Simulation summary

With GGA-PBEsol, we obtain for NbZrO$_4$ [P$\bar{4}$m2] (+1.2% (001) biaxial strain) a volume of 10.9 Å³/atom.
Calculations on Si with PBEsol+SOC yield a volume of 20.1 Å³/atom. In experiments on Si (Fd-3m), the volume is 20.02 Å³/atom (diffraction).